Calculated properties

1. ScTi2CuB4 in #25: DFT (r2SCAN) cell volume per atom 11 Å³ per atom
2. VP2O7 in #11: DFT-PBE cell volume per atom 10 Å³ per atom; vs lab value: VP2O7 (P21): volume = 12.38 Å³/atom (diffraction)
3. Sr2GaUO6 in #14: DFT (r2SCAN) cell volume per atom 14 Å³ per atom
4. LuRu3C in Pm-3m: DFT (r2SCAN) cell volume per atom 14 Å³ per atom
5. EuAu2Ga2 in #139: DFT (r2SCAN) cell volume per atom 21 Å³ per atom
6. Pb3WO6 in #146: DFT-PBE cell volume per atom 17 Å³ per atom
7. double perovskite La2FeCrO6 in #148: r2SCAN+U cell volume per atom 12 Å³ per atom
8. Sc6Ru2Al in #71: DFT (r2SCAN) cell volume per atom 21 Å³ per atom
9. RbFe2P2 in #139: r2SCAN+rVV10 cell volume per atom 20 Å³ per atom
10. LiScS2 in #166: DFT-PBE cell volume per atom 18 Å³ per atom
11. V4SeS3 in #63: DFT (r2SCAN) cell volume per atom 16 Å³ per atom
12. NaNi4O4F in P2/m: DFT (r2SCAN) cell volume per atom 10 Å³ per atom